At the rev-vdW-DF2 level, NbMoSe4 in P-6m2, #187 (6 GPa) shows a mean atomic volume of 19.2 A^3/atom.
At the PBE level, CrB-type YSi in Cmcm, #63 (+1.2% (100) biaxial strain) shows a mean atomic volume of 22.0 A^3/atom.
At the CHGNet 0.3.0 (machine-learned potential) level, MnFeNiO4 in Imma, #74 (2.5 GPa) shows a mean atomic volume of 10.6 A^3/atom.
Measurements on CdS (F-43m) find a volume of 24.81 Å³/atom (diffraction). At the LDA level, zincblende CdS in F-43m, #216 shows a mean atomic volume of 24.1 A^3/atom.